[DFT-LDA] Ge₂SbAuTe₅ (P3m1), (112̄0) face, film thickness 8.5 Å: E_vac − EF = 4.79 eV
[PW91] orthorhombic PtSi, (100) face, film thickness 11.2 Å: E_vac − EF = 5.01 eV; vs experimental value: PtSi (Pnma): work function 5.4 eV (approximate mid-value of reported values)
[vdW-DF-cx] CuAl, (112̄0)-oriented slab, ~8 Å thick: E_vac − EF = 4.28 eV
[DFT (PBE)] ZnSiP2 (R3m), (11-20) surface, 5.7 Å film: E_vac − EF = 5.39 eV
[DFT (PBEsol)] SnHf₃S₄Se₂Te₂, freestanding sheet (remark: doubtful): E_vac − EF = 5.38 eV
[PW91] Mn3Ir, (0001) film, about 8 Å thick, with Mg for the outermost Mn: E_vac − EF = 3.78 eV
[MS2] AlGa₂NAs₂ (Imm2), (100) face, film thickness 7.4 Å: E_vac − EF = 4.87 eV
[DFT (PBE)] PtIrGeSi (Pmc2₁), (010) face, film thickness 6.1 Å: E_vac − EF = 4.84 eV
[revPBE] AlCo (R3̄m), (101̄0) face, film thickness 6.2 Å: E_vac − EF = 4.00 eV
[DFT-LDA] CrMo₃N₄ (P3̄m1), (101̄0) face, film thickness 4.9 Å (remark: doubtful): E_vac − EF = 5.40 eV
[rVV10] SnPbSe₂Te (R3m), freestanding sheet, number of layers: 2 (remark: doubtful): E_vac − EF = 5.07 eV
[DFT (PBEsol)] SnSi₂ (I4/mmm), (110) face, film thickness 11.8 Å: E_vac − EF = 4.22 eV
[rSCAN] Ga (Cmce), (001) surface, 11.2 Å film: E_vac − EF = 4.24 eV; vs experimental value: Ga (Cmce): work function 4.2 eV
[DFT-LDA] NiAs-type PdSb, (101̄0) face, film thickness 10.5 Å: E_vac − EF = 4.79 eV
[WC] VScSi₂ (Pmn2₁), (100) face, film thickness 3.6 Å: E_vac − EF = 3.95 eV
[DFT (PBE)] CoFe₃ (Cmmm), (010) face, film thickness 4.0 Å: E_vac − EF = 3.73 eV